Calculated properties

## PbBrF [P4/nmm]
r2SCAN+D3 results
elastic stiffness coefficient c33: 44.5 GPa
elastic stiffness coefficient c44: 22.2 GPa
elastic stiffness coefficient c66: 31.7 GPa

## kesterite-type Cu₂ZnGeS₄
PBE+D3 results
length of lattice vector a: 5.288 Å
c-axis lattice parameter: 10.509 Å
experiment: a = 5.342, c = 10.51 Å (X-ray diffraction)

## ZnMoO4 [P-1]
PBE+D3 results
remark: D3 may have made this false
ε∞: 3.74

## α-CdSO4 [Pmn21]
vdW-DF2 results
atomic volume: 13.2 Å³ per atom
experiment: volume = 12.12 Å³/atom (diffraction)

## 1T-TiS₂
DFT (LDA) results
atomic volume: 17.3 Å³ per atom
experiment: volume = 18.96 Å³/atom (diffraction)

## Na2SiO3 [Cmc21]
SCAN results
theoretical smallest valence-to-conduction band separation at the same k-point: 4.94 eV

## Ni₃TeO₆ [R3, #146]
r2SCAN0 results
Debye temperature θD: 583 K

## α-BeSO₄
DFT-r2SCAN results
cohesion energy: 4.97 eV atom⁻¹

## MnSO₄ [Cmcm, #63]
MS2 results
theoretical band gap: 3.34 eV

## Mo₂N [I4₁/amd, #141]
PBE+U results
remark: in its own antiferromagnetic order
net magnetization: 0.00 μ_B/atom

## BiMn₂O₅ [Pbam, #55]
BLYP results
formation energy: -1.68 eV atom⁻¹

## YNi₂B₂C [I4/mmm, #139]
vdW-DF-cx results
atomic volume: 10.7 Å³ per atom